Computed values

1. Mg2SnZnO4 (P2/m), at 4 GPa: HSE06 hybrid DFT volume 11.1 Å3/atom
2. Cd₂Si₂Sb₃P (C2): DFT (PBEsol) volume 27.2 Å3/atom
3. CdHg₅S₅Se (P3m1): DFT (PBEsol) volume 26.0 Å3/atom
4. MnAu5 (Cmmm): MACE-MPA-0 (machine-learned potential) volume 17.7 Å3/atom
5. Ti2SiGeO8 (Pmma): HSE06 hybrid DFT volume 9.4 Å3/atom
6. AlSe₂ (P3̄m1): rev-vdW-DF2 volume 20.9 Å3/atom
7. Ti₆NiS₂ (P6̄2m): PET-OMat-S (machine-learned potential) volume 14.6 Å3/atom
8. K2FeSe2 (Ibam): DFT (PBEsol) volume 28.0 Å3/atom
9. Sc₄TiMnCu₆ (P3̄m1): PET-OMat-S (machine-learned potential) volume 15.8 Å3/atom
10. InAl5P2As4 (P3m1), -1.5% biaxial strain in the (0001) plane: HSE06 hybrid DFT volume 22.4 Å3/atom
11. Pt₂CoAl₃ (P4/mmm): MACE-MPA-0 (machine-learned potential) volume 13.6 Å3/atom
12. L10 AuCu (P4/mmm), +1.6% uniaxial strain along [110]: WC volume 14.5 Å3/atom; vs observed: unstrained AuCu (P4/mmm): volume 14.39 Å³/atom (diffraction)